DFT-PBEsol predicts that Ba4N2HBr in No. 166 ((0001) biaxial strain, ε = -1.5%) has a ΔE vs. the undeformed cell of 2.862 meV per atom and an avg. in-plane stress (+ = tension) of -1.216 GPa.
MACE-MPA-0 (machine-learned potential) gives In2AlGaS4 in No. 5 a ΔEf of -0.7 eV per atom.
HISS predicts that Pt2AuZn3 in No. 123 (under 3 GPa) has a lowest ω_opt(Γ) (< 0 if imaginary) of 49.99 cm⁻¹.
DFT (LDA) predicts that rock-salt PbSe in Fm-3m (-3.6% uniaxial strain along [111], other dimensions held) (remark: without LO-TO splitting) has a top zone-centre optical mode of 77 cm⁻¹. Experiment gives unstrained PbSe (Fm-3m) a zone-centre TO phonon of 44 cm⁻¹ (300 K).
DFT-PBEsol gives BiAsO4 in No. 88 ((110) biaxial strain, ε = -0.5%) (remark: without LO-TO splitting) a top zone-centre optical mode of 780 cm⁻¹.
DFT-HSE06 gives γ′-Fe4N in Pm-3m an average volume per atom of 11 Å³ per atom. In experiments on Fe4N (P-43m), the volume is 10.89 Å³/atom (diffraction).
DFT-r2SCAN gives Ge3C in No. 160 (uniaxial strain ∥ [11-20]: -1.5%) (remark: doubtful) an EPC constant λ of 0.199 and an electron mean free path at 300 K of 12.36 nm.
CAM-B3LYP predicts that MnBeZn2O4 in No. 121 (uniaxial strain ∥ [110]: -2.4%) has a maximum local spin moment of 4.239 Bohr magnetons, a ΔE vs. the undeformed cell of 3.295 meV per atom and a uniaxial stress (tension positive) of -4.119 GPa.
revTPSS gives W3V in No. 225 a density of states within about 0.4 eV of the Fermi energy of 0.450 states/eV per atom.
DFT (LDA) gives Mg2PbSnTe4 in No. 25 an average volume per atom of 29 Å³ per atom.
r2SCAN+SOC gives In5GaN2Bi4 in No. 5 an average volume per atom of 27 Å³ per atom.
DFT-r2SCAN gives GaAl2P3 in No. 44 (uniaxial strain ∥ [100]: +1%) an average volume per atom of 21 Å³ per atom.
DFT-r2SCAN predicts that Cd4HgS3Te2 in No. 160 ([11-20]–[1-100] shear strain: +4.5%) has a lowest ω_opt(Γ) (< 0 if imaginary) of 19.60 cm⁻¹.
DFT-r2SCAN gives Sr4ZnAl in No. 123 a phonon-limited in-plane resistivity ρab at 300 K of 43.99 μΩ·cm, a c-axis ρe-ph at 300 K of 40.07 μΩ·cm, an EPC constant λ of 0.323 and an electron mean free path at 300 K of 6.351 nm.
PET-MAD-S 1.6+D3(BJ) (machine-learned potential) predicts that PCl3 in P63 has a shear modulus (VRH average) of 3.47 GPa, an E_Hill of 8.89 GPa, a C11 of 10.57 GPa, a C12 of 4.17 GPa, a C13 of 5.67 GPa and a C33 of 8.99 GPa.
SCAN+rVV10 gives HfZrPdZn in No. 99 a calculated band gap of 0.0 eV.
DFT-r2SCAN predicts that PdS in P42/mmc has an a-axis lattice constant of 3.497 angstrom, a unit-cell parameter c of 6.163 angstrom, a ρ_calc of 6.103 g/cm^3, a mean nearest-neighbour distance of 2.330 angstrom and an average distance from Pd to its 4 nearest neighbors of 2.330 angstrom. In the lab, PdS (tetragonal, P42/m) shows a density of 6.6 g/cm³ (298.15 K).
HISS+SOC predicts that Mg2Zn3S3Se2 in No. 160 has a calculated minimum direct band gap of 3.272 eV.
r2SCAN+D3(BJ) predicts that Bi2Se2IBr in No. 6 has an average volume per atom of 34 Å³ per atom.
r2SCAN+D4 predicts that Ba4Tl3InSb4 in No. 8 (remark: doubtful: it includes the strain energy of another functional's geometry) has a ΔEf of -0.8 eV per atom.
mTASK predicts that Ca4AsSe2Cl in No. 139 (remark: doubtful) has a CBM effective mass of 0.44 m0.
DFT-PBEsol predicts that ZrAuZn in No. 107 has a bulk modulus B0 of 134 GPa.
DFT-r2SCAN predicts that In4GaN4Sb in No. 160 has a lowest ω_opt(Γ) (< 0 if imaginary) of 22.98 cm⁻¹.
DFT-PBEsol predicts that MgZn7S6O2 in No. 156 has an ε∞ (isotropic average) of 5.758, an orientationally averaged refractive index in the long-wavelength limit of 2.400 and a birefringence Δn (ne − no) of 0.052.